Simulation summary

[DFT (LDA)] Al2SeTe2 (R-3m): average DOS within approximately ±0.2 eV of the Fermi level = 0.297 states/eV per atom
[r2SCAN+rVV10] TaW2MoS8 (P-6m2), -0.5% (0001) biaxial strain: average DOS within approximately ±0.4 eV of the Fermi level = 0.167 states/eV per atom
[DFT-PBEsol] Sn3N2P2 (P21/m): atomic volume = 20.0 Å^3/atom
[DFT-r2SCAN] 2H-aluminum monophosphide: static relative permittivity = 9.6; vs expt.: AlP (F-43m): static permittivity = 9.8 (compilation)
[PET-OMat-S (machine-learned potential)] MgCuBi (P4/nmm): E_form = -0.04 eV/atom
[DFT-PBE] ordered Li0.5K0.5F (P4/mmm): atomic volume = 15.7 Å^3/atom
[DFT-PBEsol] Li4Mg (C2/m), +1.5% (001) biaxial strain: atomic volume = 20.6 Å^3/atom
[DFT-PBEsol] Mn2TlP3 (P-6m2), pressure: 9 GPa: magnetic moment per atom = 0.28 μ_B/atom